DFT results

With r2SCAN, we obtain for Nb2CoSi2 [C2/m] a mean formation energy of a set of vacancies of 1.94 eV.

With r2SCAN, we obtain for Sc$_{3}$Hf$_{6}$Co$_{8}$ [I4/mmm] an elastic shear modulus of 77 GPa and a modulus of elasticity in tension of 190 GPa.

Calculations on Sc$_{2}$Mg$_{2}$Zr$_{4}$Nb$_{2}$Al$_{9}$ [P$\bar{6}$m2] with r2SCAN yield a decomposition energy (negative if stable) of 33 meV per atom and a DOS(E$_{F}$) of 0.42 per eV per atom.

Calculations on Eu$_{2}$Te$_{4}$O$_{11}$ [C2/c] with HSE06 yield a calculated band-gap energy of 2.60 eV.

With r2SCAN+rVV10, we obtain for Au (gold) [Pmmm] a volume of 18.4 A^3/atom. As measured, Au (Fm-3m) has a volume of 16.88 Å³/atom (293 K, diffraction).

With r2SCAN, we obtain for Zr4PdCuGe4P2S2 [I4/mmm] a density of 6.53 g/cm3, a decomposition energy (negative if stable) of 202 meV per atom, a cohesive energy (E$_{coh}$) of 5.07 eV atom⁻¹ and a DOS(E$_{F}$) of 0.47 per eV per atom.

Calculations on BaNbSiN [P4/nmm] with r2SCAN yield a formation energy from the elements of -0.67 eV atom⁻¹.

With the study of doping limits (r2SCAN, against HSE06's band edges), we obtain for KBiO3 [Pn-3] a Fermi-level limit for hole doping, measured upward from the top of the valence band of 1.88 eV and an n-type doping limit below the conduction band minimum of -1.36 eV.

Calculations on a (100)-oriented surface of NaWO$_{3}$ [Pm$\bar{3}$m] with r2SCAN yield a surface energy γ of 1.21 J/m².

Calculations on ThTaN$_{3}$ [Pnma] with PBEsol yield a volume of 15.9 A^3/atom.

Calculations on Hf16AgC12S8 [R3m] with r2SCAN yield a calculated band-gap energy of 0.00 eV.

Calculations on 3C-germanium carbide with HSE06 yield a magnetic moment of 0.00 μB/atom.

With r2SCAN+rVV10, we obtain for MgSn$_{2}$F$_{10}$·2H$_{2}$O [P$\bar{1}$] a formation energy from the elements of -2.42 eV atom⁻¹.

Calculations on zinc-blende boron arsenide with r2SCAN+rVV10 yield a volume of 13.6 A^3/atom. In experiments on it, the volume is 13.63 Å³/atom (diffraction).

With r2SCAN+rVV10, we obtain for Ca$_{2}$Ir [Fm$\bar{3}$m] a magnetic moment of 0.00 μB/atom.

Calculations on Mn$_{3}$FeZnAl$_{3}$ [P4mm] with r2SCAN yield a volume of 13.6 A^3/atom.

Calculations on WPt$_{4}$ [I4/m] with r2SCAN yield a magnetic moment of 0.00 μB/atom.

Calculations on ScVTe$_{2}$ [P$\bar{3}$m1] with r2SCAN+rVV10 yield a largest local moment of 2.47 μB, a μ_0M_s of 0.30 T, an abs((N_↑ − N_↓)/(N_↑ + N_↓)) at E$_{F}$ of 32 % and a FM stabilisation energy against the most favourable competing order of 19 meV per magnetic atom.

Calculations on ZrSeS [P$\bar{3}$1m] with r2SCAN+rVV10 yield a calculated minimum direct band gap of 0.93 eV.

With r2SCAN+rVV10, we obtain for HfZrSe$_{4}$ [P$\bar{3}$m1] a formation energy from the elements of -1.56 eV atom⁻¹.

With r2SCAN, we obtain for Ca$_{5}$In$_{2}$Te$_{6}$ [R$\bar{3}$m] a bulk modulus B$_{0}$ of 30 GPa.

With r2SCAN+U, scaled to measurement, we obtain for CdB$_{2}$O$_{4}$ (cadmium metaborate) [P6$_{3}$] a r2SCAN+U-derived photon energy of Mn(II) emission of 2.25 eV.

Calculations on a (110)-oriented surface of half-Heusler titanium cobalt antimonide with RPBE yield a ΔE_H (RPBE) of -0.70 eV.

With r2SCAN, we obtain for LaCu$_{3}$As$_{2}$ [P$\bar{3}$m1] a calculated band-gap energy of 0.00 eV.